Simulation summary

Within MACE-MPA-0 (machine-learned potential), the (100) surface of Fe3Al4 [I4/mmm] (5.9 Å film) is found to have a surface energy of 1.82 J/m2. A substitutional zirconium impurity at the molybdenum site (site 2 of 2) in beta′-molybdenum trioxide [P21/c] (1 in every 8 substituted) was studied in HISS, where its theoretical gap between filled and empty levels equals 2.750 eV, its net spin moment of the cell equals 2 μB and its largest spin moment on one atom equals 0.834 μB. A neutral O vacancy (3-fold site) in Ba2BiNbO6 [R3] (30-atom cell) was studied in DFT-LDA, where its theoretical widest gap near the Fermi level equals 1.538 eV and its theoretical gap between filled and empty levels equals 1.538 eV. As measured, Ba2BiNbO6 (double perovskite, R-3) has a band gap of 2.8 eV (film, 300 K, UV-vis-NIR absorption). A neutral vacant platinum site (next to 5 Se and 1 Te) in Pt3SSe3Te2 [Cm] (supercell size: 27 atoms) was studied in TASK (remark: doubtful: the average over energy may be far from the value at the Fermi level itself, and can even change the other way), where its density of states within about 0.4 eV of the Fermi level equals 0.189 states/eV per atom. Within HSE06 hybrid DFT, a SnAg5Se6(010) slab [C2/m] (slab thickness = 17.3 Å) is found to have a theoretical band gap of 0.00 eV. A neutral phosphorus-on-iridium antisite defect in IrPTe [P213] (24-atom supercell, referenced to the pure elements) was studied in MACE-MPA-0 (machine-learned potential), where its defect formation energy equals 2.33 eV. Neutral interstitial scandium in PtScGe [Pnma] (supercell size: 24 atoms) was studied in HSE06 hybrid DFT (remark: doubtful: the cell, or its vacuum, may be too small for this result), where its density of states within about 0.4 eV of the Fermi level equals 0.276 states/eV per atom. Within HSE06 hybrid DFT, neutral interstitial cadmium in ordered Cd0.375Hg0.25Zn0.375S [P3m1] (48-atom supercell, referenced to the pure elements) is found to have a defect formation energy of 1.68 eV. a Zn5Sc4Ca(101) slab [P4/mmm] (slab thickness = 13.2 Å) was studied in r2SCAN+D3(BJ), where its density of states within about 0.2 eV of the Fermi level equals 0.847 states/eV per atom. Within DFT (PBEsol), Bi2SrLi4 [C2/m] is found to have an onset of strong absorption (10 per μm) of 1.685 eV, a reflectance at 589 nm of 49.06 %, a refractive index at 589 nm of 4.554, an extinction coefficient at 589 nm of 2.217, a refractive index at 193 nm of 0.713 and an extinction coefficient at 193 nm of 1.746. Within DFT (PBEsol), VTaRuTiO8 [Imm2] (remark: doubtful) is found to have a mean distance to the nearest neighbour of 1.914 Å. SrMgHfPt2 [I-4m2] was studied in PET-OMAD-S (machine-learned potential), where its bulk modulus equals 92 GPa. Within rMS-RPBEl, a neutral vacant lanthanum site (site 1 of 3) in Pt2La3Ca [Pmc21] (24-atom supercell, referenced to the pure elements) (remark: doubtful: it includes the strain energy of another functional's geometry) is found to have a defect formation energy of 1.57 eV. Within vdW-DF-C09, Bi substituting for Se (site 4 of 5) in Hf3V2Se10 [P-1] (1 in 20) is found to have a density of states within about 0.4 eV of the Fermi level of 0.462 states/eV per atom, a spin polarisation near the Fermi level of 62.17 %, a net spin moment of the cell of 5.941 μB and a largest spin moment on one atom of 1.625 μB. Al4AgCu5Co4 [P-1] was studied in MACE-MPA-0 (machine-learned potential), where its bulk modulus equals 137 GPa. Within r2SCAN meta-GGA, a Zn3Pd(100) slab [I4/mmm] (slab thickness = 9.2 Å) is found to have a density of states within about 0.2 eV of the Fermi level of 0.307 states/eV per atom. Within DFT (PBEsol), ordered SrCuSi0.5Ge1.5 [Pm] is found to have a density of 5.752 g/cm³, a mean distance to the nearest neighbour of 2.612 Å, a mean distance from Si to its 3 nearest neighbours of 2.414 Å and a mean distance from Ge to its 3 nearest neighbours of 2.479 Å. A substitutional oxygen impurity at the sulfur site (6-fold site) in BaHfS3 (barium hafnium sulfide) [Cmmm] (1 in every 18 substituted) was studied in RS-DDH, where its theoretical widest gap near the Fermi level equals 2.068 eV and its theoretical gap between filled and empty levels equals 2.068 eV. Y2Ge5 [Pmmn] was studied in vdW-DF3-opt1 (remark: doubtful: it includes the strain energy of another functional's geometry), where its energy of formation equals -0.60 eV/atom. Within SevenNet-l3i5 (machine-learned potential), a substitutional strontium impurity at the calcium site (9-fold site) in CdCu2Ca5 [Fmmm] (1 in every 20 substituted) is found to have a substitution energy of 0.14 eV. Within r2SCAN meta-GGA, a neutral zirconium-on-platinum antisite defect (next to 8 Mg and 4 Pt) in Pt3ZrMg2 [P4/mmm] (supercell size: 24 atoms) is found to have a density of states within about 0.4 eV of the Fermi level of 0.548 states/eV per atom. A thin (110)-oriented layer of ZnEr (thickness ≈ 7 Å, La substituted for the outermost Er) was studied in DFT (PBEsol), where its work function equals 3.19 eV. A (001) film of Pd2Ni (about 12 Å thick ({110} on the underlying cubic axes), with Rh for the outermost Pd) was studied in DFT (PBEsol), where its density of states within about 0.2 eV of the Fermi level equals 1.534 states/eV per atom, its spin polarisation near the Fermi level equals -57.83 % and its largest spin moment on one atom equals 1.097 μB. A substitutional chlorine impurity at the sulfur site (2-fold site) in a sheet of Sn2S3 (tin sesquisulfide) (1 in every 18 substituted) was studied in r2SCAN meta-GGA, where its substitution energy equals -0.53 eV.